Simulation summary

[PET-MAD-S 1.6 (machine-learned potential)] Ba₂SbNbSe₆ (space group P3̄m1): V/N = 29.7 Å^3/atom
[DFT (LDA)] Pb4ICl7 (space group Pm): lowest Γ-point phonon frequency excluding acoustic modes (imaginary reported as negative) = 23.94 cm^-1, ε∞ (isotropic average) = 6.114, n∞ (orientational average) = 2.473
[DFT-PBE] Cu₄OS (space group P4̄3m): calculated minimum direct energy gap = 1.170 eV
[DFT-PBEsol] LiBiTi₂O₆ (space group R3), (0001) biaxial strain, ε = +1.5%: strain along the (0001) plane normal = -0.798 %
[DFT (LDA)] Ti2NbN3 (space group C2/m), -3% biaxial strain in the (001) plane: average DOS within approximately ±0.4 eV of the Fermi level = 0.421 states/eV per atom
[rev-vdW-DF2] Fe₃SSe₂ (space group P4/nmm), (001) biaxial strain, ε = +0.8%: unit cell dimension a = 3.654 Å, cell parameter along the c axis = 15.69 Å, D_calc = 5.667 g/cm3, average nearest-neighbour interatomic distance = 2.231 Å, shortest Fe–neighbor distance in the first coordination shell = 2.158 Å, longest Fe bond length in the first coordination shell = 2.584 Å
[PBE+D3(BJ)] WMo3Te8 (space group Pm), +1% uniaxial strain along [010]: longest Mo bond length in the first coordination shell = 2.880 Å, average transverse strain = -0.312 %
[DFT-PBE] LuAlO₃ (space group Cm): V/N = 11.3 Å^3/atom
[SCAN] TiSi₂O₆ (space group C222), P2 chemical order, 33% hetero-pairs (remark: doubtful: it includes the strain energy of another functional's geometry): formation energy per atom = -3.10 eV atom⁻¹
[DFT-PBEsol] Au₃CdPb (space group P3m1), under uniaxial strain of -1% in the [112̄0] direction: average DOS within approximately ±0.2 eV of the Fermi level = 0.292 states/eV per atom, E_strain = 0.070 meV per atom, σ (uniaxial, tension positive) = -0.073 GPa
[DFT (LDA)] ordered Ge₀.₂₅Si₀.₇₅O₂ (space group C2/m), (100) biaxial strain, ε = -0.75%: calculated minimum direct energy gap = 3.827 eV
[PBEsol+D3(BJ)] ordered InGa₀.₅Al₀.₅O₃ (space group P6̄m2): hole effective mass (harmonic mean over directions) = 1.767 m0
[TPSS] MgAl2CSi (space group P3m1), at 3 GPa: average DOS within approximately ±0.2 eV of the Fermi level = 0.177 states/eV per atom
[DFT-PBEsol] Al₄NPSb₂ (space group R3m): V/N = 21.7 Å^3/atom
[SevenNet-0 (machine-learned potential)] ordered Ge₀.₂₅Si₀.₇₅ (space group P3m1), (101̄0) biaxial strain, ε = -2%: V/N = 20.8 Å^3/atom
[AM05] Th₅Sb₃ (space group P6₃/mcm), at p = 8 GPa: average DOS within approximately ±0.4 eV of the Fermi level = 1.047 states/eV per atom
[DFT-PBEsol] SrPbHf₂O₆ (space group Fm3̄m): K0 = 179 GPa
[DFT (r2SCAN)] HgSTe₄ (space group Pmmn) (remark: doubtful): average DOS within approximately ±0.4 eV of the Fermi level = 0.480 states/eV per atom
[DFT (r2SCAN)] 4H-SiC (space group P6₃mc), P63mc starting geometry: calculated minimum direct energy gap = 3.776 eV; vs measured: SiC (cubic, F-43m): smallest direct gap 6.0 eV (300 K)
[DFT-PBE] Nb2SnMoS8, sheet, +3.2% uniaxial strain along a shortest lattice vector, other dimensions held: average nearest-neighbour interatomic distance = 2.471 Å, separation of the outermost nuclei along the surface normal = 3.156 Å, shortest Mo–neighbor distance in the first coordination shell = 2.421 Å, longest Mo bond length in the first coordination shell = 2.493 Å
[DFT-PBE] Mg6CdS7 (space group R-3m), on the lattice of Mg6ZnS7: average nearest-neighbour interatomic distance = 2.595 Å, average distance from the Cd site to its 6 nearest neighbors = 2.690 Å
[DFT-PBE] B2 NiAl (space group Pm-3m): average DOS within approximately ±0.2 eV of the Fermi level = 0.423 states/eV per atom, ⟨vF⟩ = 7.277 10⁵ m/s
[vdW-DF-C09] IrPtAgAl (space group P4mm), on the lattice of CoPtAgAl: calculated electronic band gap = 0.00 eV
[DFT (LDA)] HfZrGa (space group Ima2), on the lattice of HfZrAl: average nearest-neighbour interatomic distance = 2.768 Å, average distance from the Ga site to its 10 nearest neighbors = 2.806 Å
[DFT-PBEsol] ordered Ta₀.₂Nb₀.₈N (space group Amm2): longest Ta bond length in the first coordination shell = 2.212 Å
[DFT-PBE] ordered Co₃P₀.₅As₁.₅ (space group Cmc2₁): net magnetization = 0.12 μB/atom
[PBEsol+D3] wurtzite ZnO: S-wave velocity of the polycrystalline material = 2.705 km/s, elastic-constant Debye temperature TD = 401.1 K; vs measured: transverse speed of sound 2835 m/s, or 2.835 km/s (ceramic, microwave sintered, extrapolated to zero porosity, ultrasonic velocity), Debye temperature 416 K
[DFT (LDA)] CsBa₂PBr₂ (space group P6̄m2): K0 = 28 GPa
[optB88-vdW] Ta₂CN (space group P6̄m2), under uniaxial strain of +2.4% in the [0001] direction: lowest Γ-point phonon frequency excluding acoustic modes (imaginary reported as negative) = 118.4 cm^-1
[DFT-PBEsol] hexagonal ZrP: formation energy per atom = -1.49 eV atom⁻¹
[MACE-MPA-0 (machine-learned potential)] ScNbSn₄ (space group I422), (110) biaxial strain, ε = +0.75%: E_strain = 0.853 meV per atom, avg. in-plane stress (+ = tension) = 0.762 GPa
[rigid-ion Morse (force field)] MgO (space group F4̄3m): V/N = 12.1 Å^3/atom; vs measured: MgO (Fm-3m): volume 9.35 Å³/atom (300 K, diffraction)